We ran LDA on Cu₃Ag₃Sn₂ in Pmm2 (+2% biaxial strain in the (001) plane, other dimensions held) and found that its density of states within about 0.2 eV of the Fermi level is 0.270 states/eV per atom.
When MgCdSe₂ in R3m (on the lattice of MgCdS2) is calculated with PBE, the elastic constant C33 is 99.12 GPa, the elastic constant C44 is 8.14 GPa, the Poisson's ratio (Hill average) is 0.445, the longitudinal speed of sound in a polycrystal is 4.311 km/s, the transverse speed of sound in a polycrystal is 1.361 km/s and the elastic Debye temperature is 158.8 K.
When Mn₃AlC in Pm-3m is calculated with PET-OMat-S (machine-learned potential), the lowest optical phonon at the zone centre (negative if imaginary) is 219.0 cm⁻¹.
When CaCuOS in Pmmm is calculated with PBE+U, the volume is 17 Å³/atom.
When TiTaAl₆ in Cmmm is calculated with PET-OMAD-S (machine-learned potential), the bulk modulus is 113 GPa.
When Zr₃Ag₃In₂ in Pmm2 is calculated with PET-OMat-S (machine-learned potential) (remark: doubtful: it relaxed to a cell whose proportions differ from the given one's by over 8%), the bulk modulus is 80 GPa.
When SrAl2Si2 in P-3m1 (at 1 GPa) is calculated with PW91, the density of states within about 0.2 eV of the Fermi level is 0.129 states/eV per atom.
We ran HSE06+D3(BJ) on a sheet of GeAsSe and found that its calculated band gap is 2.8 eV.
We ran PBEsol on Ru₂Co₂Zn₂SiGe in P-4m2 (+4.5% shear strain between [100] and [001]) and found that its calculated band gap is 0.0 eV.
We ran PET-OMat-S (machine-learned potential) on SnSi3C4 in P3m1 (+3% biaxial strain in the (0001) plane) and found that its energy relative to the unstrained cell is 27.18 meV/atom and its mean in-plane stress, positive in tension is 11.65 GPa.
We ran PBE+U on Rb₃K₃Ag₂O₂ in P-4m2 (remark: doubtful: the gap is so narrow that the bands may be inverted) and found that its hole mass (harmonic mean over directions) is 1.144 m_e.
We ran SevenNet-0 (machine-learned potential) on AgAlTi₂O₆ in P4/mmm and found that its lowest optical phonon at the zone centre (negative if imaginary) is -315.2 cm⁻¹.
We ran PBE+D3(BJ) on Hf₂S₃Se in Cm and found that its volume is 22 Å³/atom.
We ran PBEsol on Ni₂GaAs in Pmc2₁ (-1% biaxial strain in the (001) plane) and found that its longest distance from Ga to its first shell of neighbours is 2.506 Å and its strain normal to the (001) plane is 1.153 %.
We ran CHGNet 0.3.0 (machine-learned potential) on KBiZr₂O₆ in P4/mmm and found that its shear modulus (Hill average) is 55.34 GPa, its Young's modulus (Hill average) is 148.1 GPa, its elastic constant C11 is 262.0 GPa, its elastic constant C12 is 74.18 GPa, its elastic constant C13 is 101.7 GPa and its elastic constant C33 is 304.8 GPa.
When LuScSi₂O₇ in C2 (+1.6% biaxial strain in the (010) plane, other dimensions held) is calculated with PBEsol, the energy relative to the unstrained cell is 6.752 meV/atom and the mean in-plane stress, positive in tension is 5.948 GPa.
We ran PBE on aluminium oxide (Al₂O₃) in Pnnm (at 4 GPa) and found that its mean electron mass is 0.42 m_e.
We ran LDA on TiWRu₂ in P4/mmm and found that its density of states within about 0.2 eV of the Fermi level is 0.723 states/eV per atom and its mean Fermi velocity is 4.522 10⁵ m/s.
When ZrO2 (monoclinic, P21/c) at ambient pressure is measured, the smallest direct gap is 5.3 eV (electron energy loss spectroscopy). We ran HSE06@PBE on fluorite zirconium oxide (at 2 GPa) and found that its calculated smallest direct gap is 5.628 eV.
In experiments on Si0.5Ge0.5 (diamond-type random alloy, Fd-3m), the highest zone-centre phonon is 490 cm⁻¹ (film, 300 K, Raman scattering). When SiGe in P3m1 is calculated with rev-vdW-DF2 (remark: without LO-TO splitting), the top optical phonon is 480 cm-1.
We ran PET-OMat-S (machine-learned potential) on CuZn₂ScSe₄ in I-42m and found that its volume is 24 Å³/atom.
When SrYGaO₄ in I4mm is calculated with PET-MAD-S 1.6 (machine-learned potential), the volume is 13 Å³/atom.
When hcp metallic rhodium in P6₃/mmc is calculated with PBE, the density of states within about 0.2 eV of the Fermi level is 1.747 states/eV per atom.
When SnGe7 in P-43m is calculated with SevenNet-l3i5 (machine-learned potential), the volume is 25 Å³/atom.
We ran PBE on WTeMo₂O₁₂ in I4mm (+1% biaxial strain in the (001) plane) and found that its strain normal to the (001) plane is -0.257 %.
We ran r2SCAN on alpha-wolfram and found that its density of states within about 0.2 eV of the Fermi level is 0.392 states/eV per atom and its mean Fermi velocity is 8.737 10⁵ m/s.
When Ba₂TiPbO₆ in Amm2 is calculated with PW91, the hole mass (harmonic mean over directions) is 1.242 m_e.
We ran PET-OMat-S (machine-learned potential) on Zn2SSe in P3m1 (-1.6% biaxial strain in the (0001) plane) and found that its energy relative to the unstrained cell is 4.643 meV/atom and its mean in-plane stress, positive in tension is -2.167 GPa.
In the lab, AlPS4 (P222) shows a volume of 23.99 Å³/atom (diffraction). When aluminium thiophosphate (AlPS₄) in I222 is calculated with r2SCAN+D3(BJ), the volume is 24 Å³/atom.
When Ga₂AlAs₂Sb in Imm2 is calculated with r2SCAN, the lattice constant a is 4.128 Å, the lattice constant b is 4.131 Å, the lattice constant c is 17.48 Å, the density is 4.879 g/cm³, the mean distance to the nearest neighbour is 2.503 Å and the shortest distance from Sb to its first shell of neighbours is 2.607 Å.
When InGaAsSb in R3m (at 2 GPa) is calculated with PBE (remark: without LO-TO splitting), the top optical phonon is 240 cm-1.
When Cd2ZnS2Se in P3m1 is calculated with PET-OMAD-S (machine-learned potential), the shear modulus (Hill average) is 19.16 GPa, the Young's modulus (Hill average) is 51.93 GPa, the elastic constant C11 is 86.84 GPa, the elastic constant C12 is 44.07 GPa, the elastic constant C13 is 42.10 GPa and the elastic constant C33 is 110.3 GPa.